DFT results

At the r2SCAN meta-GGA level, Pb₅S₂Se₃ (R3̄m) shows a formation energy per atom of -0.7 eV per atom.

According to RPA@r2SCAN, Zr₂Mo₃Al (R3̄m) has a formation energy per atom of -0.2 eV per atom.

At the r2SCAN meta-GGA level, PtZn3 (P-6m2) shows a product of resistivity and electron mean free path in the ab plane of 10.06 10⁻¹⁶ Ω m² and a ρ × λ parallel to the c axis of 9.331 10⁻¹⁶ Ω m².

At the HSE06 hybrid DFT level, wurtzite-stannite CdCu₂SiS₄ (cell parameters taken from MnCu₂SiS₄) shows a softest optical mode frequency at q = 0 (negative if unstable) of 51.63 cm⁻¹.

At the r2SCAN meta-GGA level, Zr3CoZn2 (P4/mmm) (remark: not the ground state; doubtful) shows a DOS within ~0.2 eV of EF of 0.567 states/eV per atom.

According to DFT (PBEsol), AlHfZn₄ (P6/mmm) (remark: without LO-TO splitting) has an ω_max(Γ) of 289 cm⁻¹.

At the DFT (PBEsol) level, Fr₂AsIBr₄ (I4mm) shows an average volume per atom of 41 A^3/atom.

According to DFT (PBEsol), Na₂MgSiS₄ (I4̄2m) has a softest optical mode frequency at q = 0 (negative if unstable) of 85.99 cm⁻¹.

According to HSE03, W₂VSi₂Ge (Cmmm) (cell parameters taken from Ti₂VSi₂Ge) has a computed band gap of 0.0 eV.

Measurements on unstrained SrTiO3 (perovskite, Pm-3m) find a static permittivity of 300 (298 K). According to r2SCAN meta-GGA, SrTiO₃ (P2₁/m) (-1.5% strain applied along the [001] axis) has an ε(0) of 10.

At the r2SCAN meta-GGA level, Sr2CdSb2 (Cmc21) (-1% uniaxial strain along [001]) shows an average volume per atom of 34 A^3/atom.

According to HISS, ZnGa₂O₄ (Imma) has an average volume per atom of 10 A^3/atom.

According to EAM (force field), MoPd5 (P-62m) (remark: without LO-TO splitting) has an ω_max(Γ) of 198 cm⁻¹.

At the HSE06 hybrid DFT level, Hf2N2Se (P-3m1) shows a computed smallest valence-to-conduction band gap at the same k-point of 2.827 eV.

According to HSE06 hybrid DFT, Li₂B₂ZrO₆ (R3̄m) has a computed smallest valence-to-conduction band gap at the same k-point of 4.792 eV.

In the lab, unstrained PtSb2 (geversite, pyrite type, Pa-3) shows a density of 10.91 g/cm³. According to r2SCAN meta-GGA, pyrite-type PtSb₂ (Pa3̄) (biaxially strained by -1.5% in the (001) plane) has a calculated density of 10.84 g/cm³, a mean nearest-neighbour (NN) spacing of 2.668 Å, a shortest Sb nearest-neighbour distance of 2.668 Å, a d_max from Sb to its first coordination shell of 2.790 Å and a strain perpendicular to the (001) plane of 0.701 %.

Experimentally, LaMn2Si2 (I4/mmm) has a volume of 18.03 Å³/atom (diffraction). According to mBEEF, LaMn2Si2 (I4/mmm) (remark: doubtful) has an average volume per atom of 19 A^3/atom.

At the HSE06 hybrid DFT level, TiZrZn₂ (Fm3̄m) shows a formation energy per atom of -0.2 eV per atom.

At the DFT (PBEsol) level, CsRbLi₂Se₂ (P4mm) shows a directional harmonic mean hole mass ⟨1/mh*⟩⁻¹ of 0.872 m₀, a G_VRH of 12.76 GPa, a VRH Young's modulus of 31.86 GPa, a C11 of 43.53 GPa and a C12 of 10.02 GPa.

According to DFT-LDA, ZrS₃ (P2₁/m) (+1% strain applied along the [100] axis) has a softest optical mode frequency at q = 0 (negative if unstable) of 78.11 cm⁻¹.

At the DFT (PBEsol) level, RuIrO4 (Cmmm) shows a computed band gap of 0.0 eV.

According to r2SCAN+D3(BJ), Hf2S3Se (Pm) (-1.5% biaxial strain in the (100) plane) has an average volume per atom of 23 A^3/atom.

According to DFT (PBEsol), NaLi2PBr6 (R-3) has a softest optical mode frequency at q = 0 (negative if unstable) of 65.83 cm⁻¹, a mean clamped-ion dielectric constant of 4.207, a long-wavelength refractive index n∞ averaged over polarisation directions of 2.051 and a birefringence (ne − no) of -0.259.

Measurements on NbC0.5 (alloy, orthorhombic) find a band gap of 0 eV (a metal, no gap). At the HSE06 hybrid DFT level, β-Nb₂C shows a computed band gap of 0.0 eV.